Calculated properties

hexagonal CuPSr (P6_3/mmc)
functional: HSEsol
remark: doubtful
theoretical direct gap Eg,dir: 1.166 eV

rhombohedral AlF6Li2Na (R-3)
functional: MS-B86bl
theoretical direct gap Eg,dir: 8.345 eV

monoclinic Al2Au2S3Se (C2)
functional: optB88-vdW+U
theoretical direct gap Eg,dir: 1.565 eV

CaMgSeS (Amm2), -2.4% uniaxial strain along [010]
functional: vdW-DF-cx
theoretical direct gap Eg,dir: 2.697 eV

trigonal Mo2S5SeW (P3m1)
functional: vdW-DF2
theoretical direct gap Eg,dir: 0.853 eV

tetragonal Al5GaP6 (P-4m2), at p = 2 GPa
functional: HSE06
theoretical direct gap Eg,dir: 2.244 eV

orthorhombic AgLaPbSeTe2 (Cmcm)
functional: HISS+SOC
theoretical direct gap Eg,dir: 1.477 eV
directionally averaged hole effective mass (harmonic mean): 0.456 mₑ

wolframite-type MgWO4 (P2/c), +0.8% biaxial strain in the (001) plane
functional: r2SCAN+rVV10
theoretical direct gap Eg,dir: 3.862 eV
experimental value: MgWO4 (P2/c): optical gap = 4.17 eV (at an unstated temperature, by ultraviolet–visible spectroscopy, on a sample made by solid-state reaction)